Computed values

Within HISS, ordered CdS0.6Se0.2Te0.2 (Imm2, No. 44) is found to have a calculated min. direct gap of 1.729 eV.
The (0001) surface of MgNiO3 (R-3) (4.5 Å film) was studied in r²SCAN+rVV10, where its calculated min. direct gap equals 1.894 eV.
Within TM, the (100) surface plane of ordered Mg0.5Hg0.5Se (Pna2_1, No. 33) (7.4 Å film) is found to have a calculated min. direct gap of 1.707 eV.
The (110) surface of La2PAs (P4/mmm) (12.1 Å film) was studied in r²SCAN (remark: doubtful: the gap is so narrow that the bands may be crossed or inverted), where its calculated min. direct gap equals 0.119 eV.
Within SG4, the (10-10) surface plane of MgPb2Se3 (magnesium lead selenide) (P-3m1, No. 164) (7.2 Å film) is found to have a calculated min. direct gap of 1.065 eV.
Within r²SCAN+D4, the (001) surface of Sr2SiO4 (Fddd) (16.1 Å film) is found to have a calculated min. direct gap of 4.206 eV.
Within HISS, the (001) surface of CdSnGe2O6 (C2/c) (10.5 Å film) is found to have a calculated min. direct gap of 3.193 eV.
Within HSE, the (010) surface of Cu2GeS2Se (Imm2) (5.6 Å film) is found to have a calculated min. direct gap of 1.233 eV.
The (100) surface plane of Cd2HgTe3 (cadmium mercury telluride) (Imm2, No. 44) (9.2 Å film) was studied in r²SCAN, where its calculated min. direct gap equals 1.475 eV.
The (10-10) surface plane of MgCdZnSe3 (magnesium cadmium zinc selenide) (P6_3mc, No. 186) (3.6 Å film) was studied in GAM, where its calculated min. direct gap equals 2.114 eV.
Within vdW-DF, the (001) surface plane of BiGaO3 (bismuth gallium oxide) (Pcca, No. 54) (19.8 Å film) is found to have a calculated min. direct gap of 2.093 eV.
A sheet of MoSTe (Pmmn) (1 layer) was studied in r²SCAN+D3(BJ)-ATM, where its calculated min. direct gap equals 1.307 eV.
Within N12-SX, the (110) surface plane of Na3LiWO5 (sodium lithium tungsten oxide) (P-1, No. 2) (8.7 Å film) is found to have a calculated min. direct gap of 5.017 eV.
The (11-20) surface plane of RbIrTe2 (rubidium iridium telluride) (R-3m, No. 166) (10.3 Å film) was studied in LDA (remark: doubtful: the gap is so narrow that the bands may be crossed or inverted), where its calculated min. direct gap equals 0.148 eV.
Measurements on In0.5Ga0.5As (alloy, F-43m) find a band gap of 0.72 eV (polycrystal, 300 K, direct, n = 5e16 to 2.5e18 cm-3, photoconductivity). Within HSE, the (100) surface plane of ordered In0.5Ga0.5As (P-4m2, No. 115) (6.2 Å film) is found to have a calculated min. direct gap of 1.342 eV.
In experiments on MgZn2O3 (alloy, P63mc), the band gap is 3.99 eV (film, optical transmission). Within HSE, MgZn2O3 (Pmn21) is found to have a calculated min. direct gap of 2.958 eV.